DFT results

* In2 Se2 Te1 (Cc): r2SCAN+rVV10 calculated band gap 0.55 eV
* Ga16Ge7CS8 (I-4): r2SCANh calculated band gap 1.56 eV
* Cd2AuInSe2S2 (Cm): G0W0 with spin-orbit coupling calculated band gap 0.66 eV
* Ba12 Cu1 Pd5 (C2/m): r2SCAN+rVV10 calculated band gap 0.00 eV
* Ga8 In7 Ru1 Sb16 (I-42m): r2SCAN+rVV10 calculated band gap 0.00 eV
* Bi1 Ho1 S3 (Pnma): hybrid DFT (HSE06) (remark: 4f levels left out) calculated band gap 2.37 eV
* C1 Cl2 Ta2 (P-3m1): DFT (r2SCAN) calculated band gap 0.00 eV
* B16TeSe15 (Cm): hybrid DFT (HSE06) calculated band gap 2.66 eV
* ScCl3 (R-3): hybrid DFT (HSE06) calculated band gap 5.16 eV
* In1 Rb1 Te1 (P6₃mc): hybrid DFT (HSE06) calculated band gap 1.45 eV
* BaZnOS (barium zinc oxysulfide) (Cmcm): DD-RSH-CAM with spin-orbit coupling calculated band gap 4.18 eV [lab value: band gap 3.9 eV (powder, diffuse reflectance)]
* Ge1 Hg1 K2 Te4 (I-42m): r2SCAN+rVV10 calculated band gap 0.47 eV